Computed values

Within DFT-LDA, Au1 F6 Rb1 in #166 is found to have a volume of 14.4 A^3/atom.
zinc-blende magnesium telluride ((001) plane strained biaxially by +2.4%) was studied in MACE-MPA-0+D3(BJ) (machine-learned potential), where its volume equals 33.1 A^3/atom. When unstrained MgTe (P63mc) is measured, the volume is 33.00 Å³/atom (diffraction).
Within r²SCAN+rVV10, Pb3 Se1 Sn2 Te4 in #107 is found to have a volume of 32.3 A^3/atom.
Within PET-OMAD-S+D3(BJ) (machine-learned potential), ordered In0.25Ga0.75Te0.75S0.25 in #156 ((0001) plane strained biaxially by -1%) is found to have a volume of 26.8 A^3/atom.
Within optB86b-vdW, TiIr7 in Fm-3m is found to have a volume of 14.4 A^3/atom.
Within rMS-RPBEl, RuRh3Al4 in P4/mmm is found to have a volume of 13.3 A^3/atom.
As1 Ti1 Zr1 in #139 (under 5 GPa pressure) was studied in DFT-LDA, where its volume equals 16.3 A^3/atom.
AuAgZnIn in F-43m was studied in r2SCAN meta-GGA, where its volume equals 17.7 A^3/atom.
ordered W0.375Mo0.625 in #99 was studied in r2SCAN meta-GGA, where its volume equals 15.7 A^3/atom.
Within GGA-PBEsol, As1 Ca4 Cl1 S1 Se1 in #119 (ε_[100] = +0.5%, uniaxial) is found to have a volume of 24.4 A^3/atom.
Ba1 Ge2 Y1 Zn2 in #164 was studied in MACE-MPA-0 (machine-learned potential), where its volume equals 23.8 A^3/atom.
Within optB88-vdW, cubic barium difluoride (CaF2-type starting structure) is found to have a volume of 19.9 A^3/atom. In experiments on BaF2 (Fm-3m), the volume is 19.86 Å³/atom (diffraction).
Within HSE06 hybrid DFT, Cu3HgAl8 in Pm-3m is found to have a volume of 16.9 A^3/atom.
Within HISS, Mn2FeSi in F-43m (remark: not the ground state; doubtful: the cell isn't fully relaxed) is found to have a volume of 14.6 A^3/atom.
ordered Pd4Te0.5S0.5 in #81 ((001) plane strained biaxially by -0.8%) was studied in r2SCAN meta-GGA, where its volume equals 16.0 A^3/atom.
Td-WSe2 in Pmn21 was studied in GFN1-xTB (tight binding) (remark: doubtful: it relaxed to a cell whose proportions differ from the given one's by over 8%), where its volume equals 18.9 A^3/atom. Measurements on WSe2 (P63/mmc) find a volume of 20.15 Å³/atom (diffraction).
Within AM05, calcium difluoride in #136 is found to have a volume of 16.0 A^3/atom. In experiments on CaF2 (Fm-3m), the volume is 13.59 Å³/atom (298 K, diffraction).
F6 Li1 Rb2 Sc1 in #225 was studied in PET-MAD-S 1.6 (machine-learned potential), where its volume equals 14.3 A^3/atom.
Within rVV10, ordered Sn2Te0.5S2.5 in #8 is found to have a volume of 26.0 A^3/atom.
tetragonal yttrium oxide fluoride in #129 was studied in GGA-PBEsol, where its volume equals 13.1 A^3/atom. Measurements on YOF (R-3m) find a volume of 13.10 Å³/atom (diffraction).
Ti2 Y1 in #166 was studied in HSE06 hybrid DFT, where its volume equals 21.6 A^3/atom.
Gd1 In1 Pd2 in #225 ((001) plane strained biaxially by -1%) was studied in GGA-PBEsol, where its volume equals 18.9 A^3/atom. Experimentally, unstrained Gd1 In1 Pd2 (Fm-3m) has a volume of 19.27 Å³/atom (diffraction).
Within GGA-PBEsol, double perovskite Ba2CdWO6 in #225 is found to have a volume of 14.5 A^3/atom.
Within HISS, L12 VRh3 (ε_[001] = -1.2%, uniaxial) is found to have a volume of 13.0 A^3/atom. Measurements on unstrained VRh3 (Pm-3m) find a volume of 13.66 Å³/atom (diffraction).
Within HSE06 hybrid DFT, ordered In0.25Ga0.25Al0.5P in #111 (ε_[001] = +1.6%, uniaxial) is found to have a volume of 21.7 A^3/atom.
Within HSE06 hybrid DFT, ScY4N5 in I4/m is found to have a volume of 13.9 A^3/atom.
Au1 Ti2 W1 in #40 was studied in PET-OMAD-S (machine-learned potential), where its volume equals 15.8 A^3/atom.
Within GGA-PBEsol, Ga2Sc2AlN5 in R3m (at 6 GPa) is found to have a volume of 9.6 A^3/atom.
Na2ZnSnSTe3 in Cm was studied in PET-OMat-S (machine-learned potential), where its volume equals 33.9 A^3/atom.
Within GAM, Mo6 Ta1 in #166 is found to have a volume of 16.0 A^3/atom.
Cs2 H6 In1 Na1 in #225 (under 1.5 GPa pressure) was studied in PET-MAD-S 1.6 (machine-learned potential), where its volume equals 16.4 A^3/atom.
niggliite (PtSn) was studied in WC, where its volume equals 20.4 A^3/atom. Experimentally, it has a volume of 19.91 Å³/atom (diffraction).